DFT results

SevenNet-l3i5 (machine-learned potential) predicts that BeAu4O6 (R-3m) has an atomic volume of 15.4 Å³/atom.
GFN1-xTB (tight binding) predicts that As1 In2 P1 (R3m, no. 160) has an atomic volume of 27.2 Å³/atom.
PBEsol predicts that Bi2 Mn1 Sr1 (I-4m2, no. 119) (under uniaxial strain of +2.25% in the [110] direction) has an atomic volume of 28.6 Å³/atom. Experimentally, unstrained Bi2 Mn1 Sr1 (I4/mmm) has a volume of 30.32 Å³/atom (diffraction).
rev-vdW-DF2 predicts that Zr2V3W4Mo (Cmm2) (+3% uniaxial strain along [010]) has an atomic volume of 16.2 Å³/atom.
r²SCAN gives TeMoO6 (P4/mmm) (at 4.5 GPa) an atomic volume of 13.2 Å³/atom.
PBE gives C8 Hf7 Zr1 (C2/m, no. 12) (pressure: 2.5 GPa) an atomic volume of 12.6 Å³/atom.
SevenNet-l3i5+D3(BJ) (machine-learned potential) gives Br2 Nb1 Se2 (C2/m, no. 12) an atomic volume of 25.6 Å³/atom. Experiment gives it a volume of 25.58 Å³/atom (293 K, diffraction).
PBE gives LiReO4 (Fd-3m) an atomic volume of 14.3 Å³/atom. In the lab, LiReO4 (P-1) shows a volume of 14.47 Å³/atom (diffraction).